| crystal | symmetry | system | functional | remark | result | lab value |
|---|---|---|---|---|---|---|
| zinc-blende ZnS | - | (001)-plane biaxial strain: -1.5% | PBEsol | - | m_h* (harmonic average over directions) 0.366 m₀; energy difference ΔE with respect to the unstrained lattice 3.143 meV atom⁻¹ | unstrained ZnS (zincblende, F-43m): hole mass 0.59 m_e (300 K) |
| BaGaSnH | P3m1 | - | HSE06@PBE | doubtful: the step to a band edge, which was taken from another method's bands, may not hold here | calculated bandgap 0.7 eV | - |
| CaC2-I | I4/mmm | +3% uniaxial strain along [110] | PET-OMat-S (machine-learned potential) | - | energy difference ΔE with respect to the unstrained lattice 3.558 meV atom⁻¹; σ (uniaxial, tension positive) 2.286 GPa | - |
| B1 LiCl | - | pressurized to 7.5 GPa | PBE | - | incompressibility 61 GPa | LiCl (Fm-3m) at ambient pressure: bulk modulus 31.8 GPa (adiabatic) |
| perovskite KMgF3 | Pm-3m | - | PBEsol | - | incompressibility 75 GPa | bulk modulus 75 GPa (cubic perovskite, adiabatic) |
| CuAu-ordered GaAlAs2 | P-4m2 | +0.8% uniaxial strain along [001] | PBEsol | - | cell volume per atom 23 Å³/atom | - |
| cubic AuIn2 | Fm-3m, #225 | (111)-plane biaxial strain: +3% | PET-MAD-S 1.6 (machine-learned potential) | - | energy difference ΔE with respect to the unstrained lattice 9.647 meV atom⁻¹; average in-plane normal stress (+ tensile, − compressive) 2.173 GPa | - |
| MgZnTe2 | P3m1 | - | LDA | - | calculated bandgap 1.3 eV | - |
| KSnP | P63mc | - | LDA | - | m_h* (harmonic average over directions) 0.357 m₀; VRH shear modulus G 22.11 GPa; VRH Young's modulus 54.84 GPa; c11 74.25 GPa; c12 23.56 GPa | - |
| tetragonal Sc2YN3 | I4/mmm, #139 | - | PBEsol | - | near-Fermi-level density of states (DOS, window half-width ≈ 0.2 eV) 0.027 states/eV per atom; VRH shear modulus G 145.9 GPa; VRH Young's modulus 349.0 GPa; c11 384.3 GPa; c12 92.61 GPa; c13 93.86 GPa | - |
| cubic BAs | F-43m | at 7.5 GPa | PBE | - | m_h* (harmonic average over directions) 0.233 m₀ | - |
| rhombohedral GaAlO3 | R3m, #160 | (0001)-plane biaxial strain: -0.5% | r2SCAN+D3(BJ) | - | cell volume per atom 10 Å³/atom | - |
| CaZnC2O6 | R-3 | - | HSE06@PBE | - | calculated bandgap 6.2 eV | - |
| AgNO3 | R-3c | - | PBEsol | doubtful | average electron effective mass 2.08 m₀ | - |
| hexagonal LaTe | P6_3/mmc, #194 | - | r²SCAN | - | near-Fermi-level density of states (DOS, window half-width ≈ 0.2 eV) 0.697 states/eV per atom | - |
| tetragonal Ca2ZnN2 | I4/mmm, #139 | - | HSE06@PBE | - | calculated smallest direct gap 2.040 eV | smallest direct gap 1.9 eV (crystalline Ca2ZnN2, powder) |